stishovite (SiO2), -1.2% uniaxial strain along [110]; GW (G0W0@PBE); theoretical Eg^dir: 7.886 eV; vs observed: unstrained SiO2 (P42/mnm): optical gap 8.75 eV (single crystal, 290 K, optical absorption threshold)
tetragonal Nb2CN (space group P4/nmm), -2.4% uniaxial strain along [001], other dimensions held; r2SCAN; average nearest-neighbor distance: 2.168 Å; shortest N–X distance (X in the first shell): 2.197 Å; maximum distance from N to its first-shell neighbors: 2.219 Å
trigonal AgLaOSe (space group P3m1); r2SCAN+D3(BJ)-ATM; ΔEf: -1.83 eV per atom
VFe5Co4 (space group P4/mmm); PBE (remark: doubtful: it includes the strain energy of another functional's geometry); ΔEf: 0.07 eV per atom
CsCl-type CsBr, at 4 GPa; LDA; electron effective mass: 0.49 m_e
tetragonal GeSi4C5 (space group I-4), on the lattice of SnSi4C5; AM05 (remark: doubtful); electron effective mass: 0.31 m_e
hexagonal Mo7WN8 (space group P-6m2), -3% uniaxial strain along [1-100], other dimensions held; PBEsol; average nearest-neighbor distance: 2.116 Å; shortest Mo–X distance (X in the first shell): 2.101 Å; maximum distance from Mo to its first-shell neighbors: 2.208 Å
monoclinic Si4Ge3Sn (space group Pm), +2% biaxial strain in the (001) plane; RPBE (remark: doubtful: the gap is so narrow that the bands may be crossed or inverted); theoretical E_gap: 0.12 eV
NiCo2Al6 (space group P4/mmm), at 4 GPa; PBE; mean atomic volume: 14.6 Å³/atom
tetragonal NbYO4 (space group P-4m2); SevenNet-l3i5 (machine-learned potential); mean atomic volume: 11.8 Å³/atom; vs observed: NbYO4 (C2/c): volume 12.22 Å³/atom (diffraction)
Sr2ZrMnO6 (space group P4/mmm); SevenNet-l3i5 (machine-learned potential) (remark: not the ground state); mean atomic volume: 13.4 Å³/atom
HfSSe, two-dimensional (2D) nanosheet; PBEsol; a: 3.649 Å; average nearest-neighbor distance: 2.568 Å; out-of-plane distance between the outermost atoms: 3.010 Å; shortest S–X distance (X in the first shell): 2.523 Å; maximum distance from S to its first-shell neighbors: 2.523 Å
trigonal MoWS2Se2 (space group P3m1), -2.4% biaxial strain in the (0001) plane; SevenNet-l3i5+D3(BJ) (machine-learned potential); minimum optical phonon frequency ω_min at the Γ point (imaginary modes negative): 18.26 1/cm
monoclinic TiZr3N2 (space group Pm); PBEsol; mean atomic volume: 14.8 Å³/atom
SnSSe, two-dimensional (2D) nanosheet; HSE03; theoretical Eg^dir: 2.010 eV
tetragonal ZnLiPS4 (space group I-4), -1.5% biaxial strain in the (001) plane; LDA; mean atomic volume: 19.7 Å³/atom; vs observed: unstrained ZnLiPS4 (I-4): volume 20.96 Å³/atom (diffraction)
trigonal Zn4S2SeTe (space group P3m1), P3m1 order with 40% unlike pairs; PBE; mean atomic volume: 23.3 Å³/atom
tetragonal Al7NiPt2Ru4 (space group P4mm); PBEsol; mean atomic volume: 13.3 Å³/atom
PtCdS2 (space group P4/mmm); MACE-MPA-0 (machine-learned potential); GH: 30.26 GPa; isotropic Young's modulus in the Voigt–Reuss–Hill (VRH) scheme: 83.16 GPa; elastic constant C11: 147.0 GPa; elastic constant C12: 106.6 GPa; elastic constant C13: 69.26 GPa; elastic constant C33: 208.7 GPa
trigonal AlGa3Sb4 (space group P3m1), +0.75% shear strain between [1-100] and [11-20]; r2SCAN; theoretical Eg^dir: 0.401 eV
monoclinic Ge3SiO8 (space group P2/m); revTPSS; harmonic average of the effective mass of holes over crystal directions: 1.282 m_e
Pb5CdO6, two-dimensional (2D) nanosheet, +1% uniaxial strain in its plane, at right angles to a shortest lattice vector, other dimensions held; PW91; E_vac − E_CBM: 2.32 eV
monoclinic NiPdSi2 (space group P21/m), -0.75% biaxial strain in the (001) plane; PBEsol; mean atomic volume: 13.2 Å³/atom
Mg2Cd2ZnHgTe6 (space group C2), +1% biaxial strain in the (100) plane; LDA; electron effective mass: 0.08 m_e
triclinic Ga2NaKO4 (space group P1); SevenNet-0 (machine-learned potential); K0: 114 GPa
orthorhombic NbVNaKO6 (space group Pmmm); PBE (remark: doubtful); harmonic average of the effective mass of holes over crystal directions: 1.608 m_e
orthorhombic Ti2PbBaO6 (space group Amm2); HSE03; theoretical E_gap: 3.27 eV
orthorhombic Ag2W3 (space group Fmmm), +1.2% biaxial strain in the (100) plane; EAM (force field); elastic strain energy: 4.047 meV atom⁻¹; mean in-plane stress (negative in compression): 3.168 GPa
cubic TiSc3N4 (space group Pm-3m); r2SCAN; K0: 232 GPa
CoNiSi2 (space group Pmn21), -1% biaxial strain in the (100) plane; PBE; maximum distance from Co to its first-shell neighbors: 2.741 Å; lattice strain Δd/d0 of the (100) planes: 1.735 %
TiO (space group Fm-3m); PBE; crystallographic density Dx: 5.391 g/cm^3; average nearest-neighbor distance: 2.143 Å; a: 4.285 Å; average nearest-neighbor distance at the 6-coordinate Ti site: 2.143 Å; vs observed: density 4.95 g/cm³ (cubic, 298 K), a = 4.18 Å (face-centred cubic)
monoclinic NbTiGe2Si2 (space group C2); PBEsol; mean atomic volume: 14.9 Å³/atom